tetragonal MgCd3 (#139)
functional: r²SCAN+D3(BJ)
volume: 20.7 Å³ per atom
experimental value: MgCd3 (P63/mmc): volume = 21.22 Å³/atom (diffraction)

ZrTaRu2 (P4/mmm)
functional: optB88-vdW
volume: 16.7 Å³ per atom

TaNb2Mo2Rh (I4mm)
functional: GGA-PBEsol
volume: 16.1 Å³ per atom

monoclinic Ga6AsP2Sb3 (#12)
functional: r²SCAN
volume: 20.5 Å³ per atom

trigonal Sn6STe5 (#164), -4.5% biaxial strain in the (10-10) plane
functional: LDA
volume: 27.9 Å³ per atom

MoBr6 (P-31m), at 4.5 GPa
functional: HSE06+D3(BJ)
volume: 23.8 Å³ per atom

Ge4SnTe5 (Immm)
functional: HSE
volume: 27.6 Å³ per atom

tetragonal NbAl3 (#123)
functional: PET-OMat-S (machine-learned potential)
volume: 16.9 Å³ per atom

rhombohedral Ag2Zn3 (#166)
functional: PET-MAD-S 1.6 (machine-learned potential)
volume: 15.3 Å³ per atom

tetragonal MoTaNbC3 (#99)
functional: r²SCAN+rVV10
volume: 11.0 Å³ per atom

monoclinic Ga4Al2N4SbP (#8)
functional: r²SCAN
volume: 14.6 Å³ per atom

3R-WS2, +2.4% uniaxial strain along [11-20]
functional: rev-vdW-DF2
volume: 18.2 Å³ per atom
experimental value: unstrained WS2 (R3m): volume = 17.74 Å³/atom (diffraction)